Simulation summary

| Formula | Symmetry | Theory | Shear modulus [GPa] | Young's modulus [GPa] | experiment |
|---|---|---|---|---|---|
| Mg6Ge2Si | Immm | r2SCAN meta-GGA | 50 | 116 | - |
| ZnMg3S4 | Pmn21 | r2SCAN meta-GGA | 23 | 62 | - |
| AlFeSr2O6 | P4/mmm | r²SCAN+U | 102 | 252 | - |
| Mg15Si | P-6m2 | r2SCAN meta-GGA | 18 | 48 | - |
| Sr3SiS4 | Pmmm | r2SCAN meta-GGA | 33 | 84 | - |
| Sn2Rh3Ba | P6/mmm | r2SCAN meta-GGA | 61 | 155 | - |
| RuGaO4 | P21/c | r2SCAN meta-GGA | 97 | 256 | - |
| GaZn2NaTe4 | I-42m | r²SCAN+rVV10 | 13 | 34 | - |
| scheelite YLiF4 | - | r2SCAN meta-GGA | 34 | 90 | shear modulus = 35 GPa (Voigt average of ultrasonic elastic constants), Young's modulus = 75 GPa (tetragonal, single crystal, 300 K) |
| rock salt YSb | Fm-3m | r2SCAN meta-GGA | 40 | 100 | - |
| Ni7Mg3As4 | C2/m | r2SCAN meta-GGA | 43 | 117 | - |
| Ni2Co3Y | P6/mmm | r2SCAN meta-GGA | 43 | 116 | - |